Computed values

r2SCAN predicts that a neutral Y vacancy (V(Y)) (6-fold site) in orthorhombic MgY₂S₄ (Cmc2₁) (28-atom cell, from the pure elements) (remark: doubtful: it includes the strain energy of another functional's geometry) has a ΔEf of 9.74 eV.

vdW-DF2 gives an O atom occupying a N lattice site (O(N)) in cubic Cr₃PdN (Pm-3m) (25% O) (remark: not the ground state; doubtful) a density of electronic states g(E) within roughly 0.4 eV on either side of the Fermi level of 1.261 states/eV per atom.

SevenNet-0 (machine-learned potential) predicts that a neutral Cu vacancy in Zr5CuSb3 (P63/mcm) (36-atom cell, from the pure elements) has a ΔEf of 0.35 eV.

LDA gives monoclinic ordered Ga₀.₆Al₀.₄P₀.₂As₀.₈(010) (Cm) (8.0 Å film) (remark: doubtful: it includes the strain energy of another functional's geometry) an E_surf of 0.87 J m⁻².

PBEsol predicts that a (11-20)-oriented film of MgCN₂ (about 8 Å thick, with Ba for the outermost Mg) has an electron affinity (EA) of 0.77 eV.

r2SCAN+SOC gives hexagonal ScTiSnN(11-20) (P6₃mc) (7.9 Å film) a theoretical E_gap of 0.00 eV.

r2SCAN+rVV10 predicts that the (10-10) surface of CuPtF6 (R-3) (5.8 Å film) has a highest spin moment of any atom of 0.885 Bohr magnetons.

optB88-vdW predicts that a Si atom occupying a Sb lattice site (Si(Sb)) (site 5 of 5) in rhombohedral ordered In₀.₂₅Al₀.₇₅As₀.₃₇₅Sb₀.₆₂₅ (R3m) (1 in 15) (remark: doubtful: it includes the strain energy of another functional's geometry) has an energy of substitution of 0.97 eV.

MACE-MPA-0 (machine-learned potential) predicts that orthorhombic Ir₅Rh₄ (Immm) has an incompressibility of 373 GPa.

BEEF-vdW gives a Ta atom occupying a Zr lattice site (Ta(Zr)) (site 2 of 2) in triclinic Y₄Zr₃O₁₂ (P-1) (1 in 6) (remark: doubtful: it includes the strain energy of another functional's geometry) an energy of substitution of 3.23 eV.

r2SCAN gives tetragonal BaPt₄Si₄(100) (I4/m) (16.9 Å film) a mean distance to the closest neighbouring atom of 2.478 angstrom, a slab thickness between the outermost nuclei of 15.48 angstrom and a shortest interatomic distance d_min of 2.318 angstrom.

r2SCAN+SOC predicts that a neutral C vacancy (Vac(C)) (next to 2 Hf, 3 Ta and 1 V) in monoclinic HfTa₄VC₄ (P2/m) (30-atom cell) has a density of electronic states g(E) within roughly 0.4 eV on either side of the Fermi level of 0.361 states/eV per atom.

HSE06 gives monoclinic BaV₂O₆(010) (P2₁/c) (10.6 Å film) an IP of 7.46 eV.

LDA gives a neutral Ge-on-Co antisite in TiIrCoGe (I-4m2) (32-atom cell, from the pure elements) (remark: doubtful: it includes the strain energy of another functional's geometry) a ΔEf of 1.76 eV.

HSE06 gives the (110) surface of CuSnSbSe3 (P21/m) (10.7 Å film) a theoretical E_gap of 1.32 eV.

MACE-MPA-0 (machine-learned potential) predicts that a neutral Mg vacancy (V(Mg)) (site 2 of 2) in orthorhombic Mg₃La₄ (Cmmm) (28-atom cell, Mg-rich) has a ΔEf of 1.06 eV.

MACE-MPA-0 (machine-learned potential) predicts that the (11-20) surface of Ag6Cu (R-3) (3.7 Å film) has an E_surf of 0.87 J m⁻².

HSE06 gives tetragonal YRh₂B₂C(100) (I4/mmm) (3.7 Å film) (remark: doubtful: it includes the strain energy of another functional's geometry) an E_surf of 1.94 J m⁻².

PBEsol gives the (010) surface of CoCu5Al4 (C2/m) (7.9 Å film) a density of electronic states g(E) within roughly 0.2 eV on either side of the Fermi level of 0.549 states/eV per atom and a highest spin moment of any atom of 0.994 Bohr magnetons.

PET-OMat-S (machine-learned potential) gives Ga2Al3N5 (Imm2) an enthalpy of formation of -1.07 eV atom⁻¹.

r2SCAN gives Te substituting for Se in Cd2SSe (P-4m2) (1 in 8) an energy of substitution of 0.55 eV.

HSE06 gives a Sn atom occupying a Zn lattice site (Sn(Zn)) in cubic LaAgZn₂ (Fm-3m) (1 in 16) an energy of substitution of -0.46 eV.

PBEsol predicts that a neutral Sc vacancy in Sc2ZrGaN (P4/mmm) (30-atom cell, from the pure elements) has a ΔEf of 2.11 eV.

MACE-MPA-0 (machine-learned potential) predicts that orthorhombic SrCO₃ (Ama2) (remark: without LO-TO splitting) has a maximum zone-center phonon frequency (no LO-TO splitting) of 1466 cm⁻¹. In the lab, SrCO3 (Pnma) shows a highest zone-centre phonon of 1546 cm⁻¹ (298 K, Raman spectroscopy).